{"compound": "WAl5", "space_group": "P6_322, #182", "system": "La_W, 1/8 substitution", "method": "r²SCAN", "lattice constant a [Å]": 4.922, "lattice constant c [Å]": 8.973, "mean distance from the doped site to its 12 nearest neighbours [Å]": 2.955, "change in volume per atom [%]": 3.828}
{"compound": "Nb2AuC", "space_group": "P63/mmc", "system": "B substituting for C, 1 in 8", "method": "r²SCAN", "substitution energy [eV]": 0.5}
{"compound": "NaGaSi", "space_group": "P6_3/mmc, #194", "system": "(11-20) surface, 4.1 Å thick", "method": "r²SCAN", "surface energy [J/m2]": 0.9}
{"compound": "Pd9GaSn2", "space_group": "P4/mmm, #123", "system": "Zn_Pd (site 4 of 4), 5.56% Zn-doped", "method": "r²SCAN", "density of states within about 0.4 eV of the Fermi level [states/eV per atom]": 0.301}
{"compound": "VRuO3", "space_group": "P-1, #2", "method": "GGA-PBEsol", "remark": "without LO-TO splitting", "highest zone-center phonon frequency [cm-1]": 616}
{"compound": "FeCo6Pd", "space_group": "P3m1, #156", "method": "GGA-PBEsol", "density of states within about 0.2 eV of the Fermi level [states/eV per atom]": 0.979, "spin polarisation near the Fermi level [%]": -58.21, "largest spin moment on one atom [μB]": 2.406}
{"compound": "BaCd", "space_group": "Pm-3m, #221", "system": "(110) surface, 8.8 Å thick", "method": "DFT-LDA", "density of states within about 0.2 eV of the Fermi level [states/eV per atom]": 1.009}
{"compound": "SnSe3", "space_group": "P2_1/m, #11", "system": "(100) surface, 5.6 Å thick", "method": "MS1", "electron affinity [eV]": 4.3}
{"compound": "VMn3Te8", "system": "sheet", "method": "r²SCAN", "work function [eV]": 5.0}
{"compound": "MgPt2Ga", "space_group": "P4/mmm, #123", "system": "Mg_Pt[0], 32-atom simulation cell", "method": "HSE03", "density of states within about 0.4 eV of the Fermi level [states/eV per atom]": 0.248}
{"compound": "Cs2Li2CdHgSe4", "space_group": "C222", "method": "GGA-PBEsol", "mean electron effective mass [m_e]": 0.17}
{"compound": "La2Ir4GaAs3", "space_group": "P-4m2, #115", "system": "Va_As[0] (5-fold site), 30-atom simulation cell", "method": "GGA-PBEsol", "density of states within about 0.4 eV of the Fermi level [states/eV per atom]": 0.516}
{"compound": "MnIr2Al4", "space_group": "R-3m, #166", "method": "PBEsol+SOC", "density of states within about 0.2 eV of the Fermi level [states/eV per atom]": 0.332, "largest spin moment on one atom [μB]": 3.081, "largest orbital moment on one atom, in size [μB]": 0.051}
{"compound": "MgSc2Ir", "space_group": "P4/mmm", "system": "(110) surface, 17.6 Å film", "method": "HSE03", "work function [eV]": 3.5}
{"compound": "TiPd2", "space_group": "I4/mmm, #139", "method": "GGA-PBEsol", "density of states within about 0.4 eV of the Fermi level [states/eV per atom]": 0.649}
{"compound": "RuPt7Al8", "space_group": "Pm-3m, #221", "method": "DFT-LDA", "remark": "doubtful", "density of states within about 0.4 eV of the Fermi level [states/eV per atom]": 0.398}
{"compound": "Ga2AlNP2", "space_group": "I-4m2", "system": "(100) surface, 5.5 Å film", "method": "AM05", "remark": "doubtful: it includes the strain energy of another functional's geometry", "surface energy [J/m2]": 1.0}
{"compound": "In6Bi2SbSe3", "space_group": "C2/m, #12", "method": "BEEF-vdW", "remark": "doubtful: the cell and its end members may not have kept one structure", "energy of mixing from In2SbSe and In2BiSe in the P4/mmm structure [meV/atom]": 0.246}
{"compound": "germanium(II) telluride", "space_group": "P2_1, #4", "experiment": "GeTe (R3m): shear modulus 23.4 GPa (ultrasonic pulse-echo time of flight), Young's modulus 50.9 GPa (resonant ultrasound spectroscopy at room temperature)", "method": "MACE-MPA-0+D3(BJ) (machine-learned potential)", "remark": "doubtful: this method may have relaxed the cell to another structure than the given one", "shear modulus (Hill average) [GPa]": 13.88, "Young's modulus (Hill average) [GPa]": 35.28}
{"compound": "MgPt5Ga", "space_group": "P4/mmm, #123", "system": "Va_Mg[0], 28-atom simulation cell", "method": "r²SCAN", "mean outward shift of the defect site's first shell of neighbours [Å]": -0.062, "largest shift of a host atom [Å]": 0.067}
{"compound": "CaPd3Si2", "space_group": "Imm2, #44", "system": "Al_Si (site 2 of 2), 1/12 substitution", "method": "HSE", "density of states within about 0.4 eV of the Fermi level [states/eV per atom]": 0.278}
{"compound": "CsMg2Cd2As3", "space_group": "P4mm, #99", "system": "Va_Cs[0], 32-atom supercell, elemental reference states", "method": "HSE", "remark": "doubtful: it includes the strain energy of another functional's geometry", "formation energy [eV]": 3.0}
{"compound": "Mg3Pb5S7Se", "space_group": "Cm", "system": "neutral S vacancy (site 4 of 7), 48-atom cell, from the pure elements", "method": "HSE", "remark": "doubtful: it includes the strain energy of another functional's geometry", "formation energy [eV]": 3.5}
{"compound": "NiZrGeAs", "space_group": "P4/nmm", "method": "GAM", "density of states within about 0.2 eV of the Fermi level [states/eV per atom]": 0.748}